Simulation summary

Formula & Space group & Theory & Remark & Result & experiment \\
\hline
Ba$_{5}$In$_{4}$Te$_{4}$S$_{7}$ & Imm2 & LAK & - & lattice parameter a 4.460 Å; lattice constant b 40.082 Å; c-axis lattice parameter 7.544 Å & a = 4.376, b = 39.11, c = 7.345 Å (293 K, diffraction, on the paper's own axes) \\
HoIr2 & Fd-3m & r2SCAN0 & - & lattice parameter a 7.464 Å & a = 7.49 Å (C15 Cu2Mg type) \\
spinel HgCr$_{2}$S$_{4}$ & - & vdW-DF3-opt2 & - & lattice parameter a 10.250 Å & a = 10.206 Å (spinel) \\
Heusler-type Mn$_{3}$Si & - & BLYP & - & lattice parameter a 5.719 Å & a = 5.722 Å (cubic DO3 (ordered Fe3Al type), powder X-ray diffraction) \\
rhombohedral InSe & - & vdW-DF2 & - & lattice parameter a 4.253 Å; c-axis lattice parameter 25.885 Å & a = 4, c = 24.946 Å (γ-3R, single crystal) \\
Mg2Cu & Fddd & AM05 & - & lattice parameter a 5.230 Å; lattice constant b 8.928 Å; c-axis lattice parameter 18.206 Å & a = 5.29, c = 18.33 Å (on the paper's own axes) \\
AlB2-type HoB$_{2}$ & - & SCAN & - & lattice parameter a 3.263 Å; c-axis lattice parameter 3.818 Å & a = 3.281 Å (AlB2 type) \\
CrB-type ZrPd & - & BLYP & - & lattice parameter a 3.488 Å; lattice constant b 10.547 Å; c-axis lattice parameter 4.378 Å & - \\
CdCl2-type NiCl$_{2}$ & - & optB88-vdW & - & lattice parameter a 3.477 Å; c-axis lattice parameter 16.999 Å & a = 3.478, c = 17.41 Å \\
NiCr$_{2}$O$_{4}$ & Fd$\bar{3}$m & PBE+D3 & D3 may have made this false & lattice parameter a 8.298 Å & a = 8.32 Å (H1_1 (spinel type), diffraction) \\
rutile MgF$_{2}$ & P4$_{2}$/mnm & r²SCAN & - & lattice parameter a 4.622 Å; c-axis lattice parameter 3.047 Å & a = 4.621, c = 3.05 Å (sellaite, rutile type, 291 K, X-ray diffraction) \\
GdPdBi & F-43m & r²SCAN & - & lattice parameter a 6.730 Å & a = 6.691 Å (300 K, powder X-ray diffraction) \\
aragonite-type BaCO$_{3}$ & - & GGA-PBE & - & lattice parameter a 6.577 Å; lattice constant b 5.349 Å; c-axis lattice parameter 8.949 Å & a = 6.436, b = 5.31, c = 8.912 Å (298 K, diffraction, on the paper's own axes) \\
Cr5Ge3 & I4/mcm & r2SCAN+rVV10 & - & lattice parameter a 9.686 Å; c-axis lattice parameter 4.929 Å & a = 9.41, c = 4.783 Å (D8_m (W5Si3 type)) \\
hexagonal Laves phase CaMg$_{2}$ & - & SCAN & - & lattice parameter a 6.227 Å; c-axis lattice parameter 9.992 Å & a = 6.22, c = 10.1 Å (MgZn2 type (C14)) \\
α-NbO$_{2}$ & - & HSE06+D3 & - & lattice parameter a 13.626 Å; c-axis lattice parameter 5.904 Å & a = 13.7, c = 5.987 Å (low-temperature tetragonal, 298 K) \\